First-principles data

| Crystal | Symmetry | Case | Theory | Remark | Result | measured |
|---|---|---|---|---|---|---|
| ordered Ga0.6Al0.4Sb | R3m, no. 160 | - | PBEsol | - | unit-cell parameter a 4.340 Å; length of lattice vector c 53.10 Å; ρ_calc 5.015 g/cc; average nearest-neighbour interatomic distance 2.652 Å; shortest Sb nearest-neighbour distance 2.644 Å; maximum first-shell bond length around antimony 2.671 Å | - |
| IrGe | Pnma | +1% biaxial strain in the (001) plane | r2SCAN | - | unit-cell parameter a 5.626 Å; b 3.631 Å; length of lattice vector c 6.200 Å; ρ_calc 13.89 g/cc; average nearest-neighbour interatomic distance 2.484 Å; shortest Ir nearest-neighbour distance 2.484 Å | IrGe (Pnma): a = 5.611, b = 3.49, c = 6.281 Å (diffraction, on the paper's own axes) |
| CdGeS2 | I4/mcm, no. 140 | biaxially strained by +2.4% in the (001) plane | rev-vdW-DF2 | - | unit-cell parameter a 8.609 Å; length of lattice vector c 5.855 Å; ρ_calc 3.814 g/cc; average nearest-neighbour interatomic distance 2.445 Å; shortest Ge nearest-neighbour distance 2.285 Å; maximum first-shell bond length around germanium 2.285 Å | - |
| GaCuSeTe | Cc, no. 9 | - | PBE | - | unit-cell parameter a 8.329 Å; b 8.330 Å; length of lattice vector c 7.157 Å; ρ_calc 5.551 g/cc; average nearest-neighbour interatomic distance 2.493 Å; conventional unit cell angle β 125.0 deg | - |
| Cr2BiYO6 | R3, no. 146 | biaxially strained by +3.6% in the (0001) plane | PBE | - | unit-cell parameter a 5.725 Å; length of lattice vector c 13.69 Å; ρ_calc 6.382 g/cc; average nearest-neighbour interatomic distance 2.098 Å; shortest Cr nearest-neighbour distance 2.018 Å; maximum first-shell bond length around chromium 2.155 Å | - |
| MnCoAgF6 | P321, no. 150 | - | PBE+U | - | unit-cell parameter a 9.319 Å; length of lattice vector c 4.737 Å | - |
| M'-TaYO4 | P2/c, no. 13 | under uniaxial strain of +2% in the [010] direction | PBE | - | unit-cell parameter a 5.128 Å; b 5.650 Å; length of lattice vector c 5.314 Å; ρ_calc 7.240 g/cc; average nearest-neighbour interatomic distance 1.990 Å; shortest O nearest-neighbour distance 1.889 Å | TaYO4 (M' monoclinic, P2/c): density = 7.55 g/cm³ (lightly doped phosphor); TaYO4 (P2/c): a = 5.109, c = 5.296 Å (powder, synchrotron X-ray diffraction, on the paper's own axes) |
| InAlO3 | P63/mmc | +0.5% uniaxial strain along [0001] | PBEsol | - | unit-cell parameter a 3.251 Å; length of lattice vector c 11.97 Å; ρ_calc 5.756 g/cc; average nearest-neighbour interatomic distance 1.942 Å; shortest In nearest-neighbour distance 2.176 Å; maximum first-shell bond length around indium 2.176 Å | - |
| CoAg2Al | P3m1 | - | PBEsol | - | unit-cell parameter a 2.802 Å; length of lattice vector c 8.572 Å; ρ_calc 8.594 g/cc; average nearest-neighbour interatomic distance 2.564 Å; shortest Al nearest-neighbour distance 2.405 Å; maximum first-shell bond length around aluminum 2.405 Å | - |
| MnVFeO4 | C2/c | - | PBE+U | - | unit-cell parameter a 8.353 Å; b 8.410 Å; length of lattice vector c 6.184 Å; conventional unit cell angle β 132.3 deg | - |
| ScBa2Cu3O7 | Pmmm | - | PBEsol | - | unit-cell parameter a 3.721 Å; b 3.817 Å; length of lattice vector c 11.43 Å; ρ_calc 6.367 g/cc; average nearest-neighbour interatomic distance 2.041 Å; shortest Cu nearest-neighbour distance 1.861 Å | - |
| NbTiZr2C2Si2 | Pmm2, no. 25 | biaxially strained by -0.8% in the (010) plane | r2SCAN | - | unit-cell parameter a 3.103 Å; b 5.989 Å; length of lattice vector c 6.546 Å; ρ_calc 5.507 g/cc; average nearest-neighbour interatomic distance 2.295 Å; shortest C nearest-neighbour distance 2.141 Å | - |
| BiSrNO2 | I4/mcm, no. 140 | external pressure of 2.5 GPa | PBEsol | - | unit-cell parameter a 5.861 Å; length of lattice vector c 8.409 Å; ρ_calc 7.878 g/cc; average nearest-neighbour interatomic distance 2.217 Å; shortest N nearest-neighbour distance 2.102 Å; maximum first-shell bond length around nitrogen 2.102 Å | - |
| V5BaRb4O15 | C2/m, no. 12 | - | PBE+U | - | unit-cell parameter a 16.48 Å; b 5.973 Å; length of lattice vector c 7.111 Å; conventional unit cell angle β 100.4 deg | - |
| InGaO3 | R32, no. 155 | - | r2SCAN | - | unit-cell parameter a 5.280 Å; length of lattice vector c 13.94 Å; ρ_calc 6.885 g/cc; average nearest-neighbour interatomic distance 2.031 Å; shortest In nearest-neighbour distance 2.090 Å; maximum first-shell bond length around indium 2.277 Å | - |
| RbS2VO7 | P1, no. 1 | - | PBE+U | - | unit-cell parameter a 5.254 Å; b 5.256 Å; length of lattice vector c 14.78 Å | - |
| BiSnInAg9 | P3m1, no. 156 | biaxially strained by -1% in the (0001) plane | PBE | - | unit-cell parameter a 6.020 Å; length of lattice vector c 7.540 Å; ρ_calc 9.918 g/cc; average nearest-neighbour interatomic distance 2.987 Å; shortest Sn nearest-neighbour distance 3.011 Å; maximum first-shell bond length around tin 3.039 Å | - |
| WGeSi | C2/m, no. 12 | biaxially strained by -1.2% in the (010) plane | r2SCAN | - | unit-cell parameter a 12.51 Å; b 3.291 Å; length of lattice vector c 8.529 Å; ρ_calc 11.25 g/cc; average nearest-neighbour interatomic distance 2.590 Å; shortest Ge nearest-neighbour distance 2.592 Å | - |
| monoclinic CuF2 | P21/c | - | PBE | not the ground state | unit-cell parameter a 3.347 Å; b 4.614 Å; length of lattice vector c 5.409 Å; ρ_calc 4.672 g/cc; average nearest-neighbour interatomic distance 1.950 Å; conventional unit cell angle β 120.2 deg | a = 3.302, b = 4.56, c = 5.352 Å (295 K, powder X-ray diffraction, on the paper's own axes), density = 4.85 g/cm³ |
| In3NAs2 | P3m1 | - | r2SCAN | - | unit-cell parameter a 4.054 Å; length of lattice vector c 10.07 Å; ρ_calc 5.887 g/cc; average nearest-neighbour interatomic distance 2.406 Å | - |
| Ti2NBr | Pmm2, no. 25 | biaxially strained by +1.5% in the (001) plane | PBE | - | unit-cell parameter a 3.080 Å; b 3.190 Å; length of lattice vector c 5.949 Å; ρ_calc 5.389 g/cc; average nearest-neighbour interatomic distance 2.309 Å; shortest Br nearest-neighbour distance 2.700 Å | - |
| ordered Al0.625In0.375P0.25As0.25Sb0.5 | Cm, no. 8 | - | PBEsol | - | unit-cell parameter a 13.99 Å; b 8.415 Å; length of lattice vector c 10.13 Å; ρ_calc 4.529 g/cc; average nearest-neighbour interatomic distance 2.518 Å; conventional unit cell angle β 133.6 deg | - |
| AgCrSSe | R3m | +1.5% uniaxial strain along [0001] | PBEsol | - | unit-cell parameter a 3.558 Å; length of lattice vector c 20.67 Å; ρ_calc 5.955 g/cc; average nearest-neighbour interatomic distance 2.418 Å; shortest Ag nearest-neighbour distance 2.398 Å; maximum first-shell bond length around silver 2.398 Å | - |
| ordered Mg0.5Zn0.5O | Pmc2_1, no. 26 | - | PBEsol | - | unit-cell parameter a 3.273 Å; b 5.613 Å; length of lattice vector c 5.163 Å; ρ_calc 4.261 g/cc; average nearest-neighbour interatomic distance 1.968 Å; shortest O nearest-neighbour distance 1.962 Å | - |